GGA-PBEsol run on thortveitite-type lutetium pyrosilicate finished: low-frequency dielectric constant = 8.9
PET-OMat-S (machine-learned potential) run on rhombohedral HfCo3 [#166] finished: heat of formation = -0.22 eV/atom
CHGNet 0.3.0 (machine-learned potential) run on cubic CoAl3 [#221], ε_[111] = -1.5%, uniaxial finished: atomic volume = 13.7 Å3/atom
GGA-PBE run on CdCr2O4 [Fd-3m], on the lattice of CoCr2O4 finished: max. atomic spin moment m_s = 2.830 Bohr magnetons
PBEsol+D3(BJ) run on Cu3AsS4 [Pmn21], -1.6% biaxial strain in the (001) plane finished: atomic volume = 17.1 Å3/atom [experimental value: unstrained Cu3AsS4 (Pmn21): volume 18.37 Å³/atom (diffraction)]
GGA-PBE run on orthorhombic Sr2ZrO4 [#55], -1% biaxial strain parallel to (010) finished: atomic volume = 15.2 Å3/atom
revTPSS run on CsCl-type ZrRh finished: calculated band gap = 0.00 eV [experimental value: ZrRh (phase not stated): band gap 0 eV (a metal, no gap)]
SevenNet-0 (machine-learned potential) run on CoPt2NiSi2 [R3m], at 10 GPa (remark: doubtful: it relaxed to a cell whose proportions differ from the given one's by over 8%) finished: atomic volume = 13.2 Å3/atom
PBE+D3(BJ) run on NaCl-type cesium fluoride (remark: without LO-TO splitting) finished: highest phonon wavenumber at q = 0 (without LO–TO splitting) = 112 1/cm [experimental value: CsF (Fm-3m): highest zone-centre phonon 127 cm⁻¹ (film, far-infrared transmission)]
LDA run on trigonal Tl4Ga4S3Se5 [#156], -2% biaxial strain parallel to (0001) finished: atomic volume = 24.5 Å3/atom
GGA-PBEsol run on tetragonal strontium diazenide (SrN2) [#139] (remark: without LO-TO splitting) finished: highest phonon wavenumber at q = 0 (without LO–TO splitting) = 1556 1/cm
r²SCAN run on orthorhombic zinc silicon phosphide (ZnSiP2) [#40] finished: heat of formation = -0.33 eV/atom [experimental value: ZnSiP2 (I-42d): formation enthalpy -123.9 kJ/mol]
PET-OMat-S (machine-learned potential) run on wurtzite GaN [P63mc], +1% uniaxial strain along [1-100] (remark: without LO-TO splitting) finished: highest phonon wavenumber at q = 0 (without LO–TO splitting) = 667 1/cm [experimental value: unstrained GaN (P63mc): highest zone-centre phonon 692 cm⁻¹ (300 K, inelastic x-ray scattering)]
GGA-PBEsol run on LuYAl2O6 [P-3m1] finished: calculated minimum direct energy gap = 3.732 eV
GGA-PBEsol run on orthorhombic Nb2Ti2CN3 [#65] finished: heat of formation = -1.40 eV/atom
LAK run on rhombohedral TaNbCN [#160] finished: atomic volume = 11.5 Å3/atom
SevenNet-0 (machine-learned potential) run on tetragonal Ba6ZrSnO2 [#123] finished: lowest ω_opt(Γ) (< 0 if imaginary) = 35.41 1/cm
PBE+D3(BJ) run on orthorhombic Hg3Sb [#47], at 2 GPa finished: density of states N(E) averaged over approximately E_F ± 0.2 eV = 0.424 states/eV per atom, average Fermi velocity = 9.220 10⁵ m/s
PET-OMAD-S (machine-learned potential) run on orthorhombic ordered Zr0.5Ti0.5H [#47] finished: atomic volume = 11.3 Å3/atom
r²SCAN run on orthorhombic Ti2CuAl [#65] finished: density of states N(E) averaged over approximately E_F ± 0.2 eV = 0.922 states/eV per atom, average Fermi velocity = 3.200 10⁵ m/s
GGA-PBEsol run on ω-titanium finished: atomic volume = 16.5 Å3/atom [experimental value: Ti (P63/mmc): volume 17.64 Å³/atom (diffraction)]
GGA-PBE run on tetragonal vanadium monoxide (VO) [#139], at 4 GPa finished: (V − V_0)/V_0 = -2.092 %
r²SCAN run on orthorhombic CaPbV2O6 [#38] finished: magnetic moment per atom = 0.00 μB per atom
MACE-MPA-0 (machine-learned potential) run on In2GaAlSb4 [Cm], +4.5% biaxial strain in the (001) plane finished: atomic volume = 34.3 Å3/atom
PBE+U run on trirutile nickel tantalate finished: heat of formation = -2.91 eV/atom
LDA run on orthorhombic HgCdSSe [#25] finished: atomic volume = 26.2 Å3/atom
GGA-PBE run on LuFePt [Imma], on the lattice of GdFePt finished: density of states N(E) averaged over approximately E_F ± 0.2 eV = 0.708 states/eV per atom, spin polarisation in the vicinity of the Fermi level = -38.81 %, max. atomic spin moment m_s = 2.535 Bohr magnetons
r²SCAN run on orthorhombic ordered Sn0.2Ge0.1Si0.7 [#44] (remark: doubtful: the gap is so narrow that the bands may be crossed or inverted) finished: calculated minimum direct energy gap = 0.090 eV
LDA run on monoclinic CdCrSi [#5] (remark: doubtful: it includes the strain energy of another functional's geometry) finished: heat of formation = 0.21 eV/atom
MACE-MPA-0 (machine-learned potential) run on spinel V3O4, -1.2% biaxial strain parallel to (001) finished: atomic volume = 11.4 Å3/atom
PET-OMAD-S (machine-learned potential) run on tetragonal ScGeSbTe4 [#119] finished: lowest ω_opt(Γ) (< 0 if imaginary) = -61.42 1/cm
TPSS run on GeCrTe3, ultrathin sheet, under an in-plane biaxial strain of +3.6% finished: electron affinity = 4.58 eV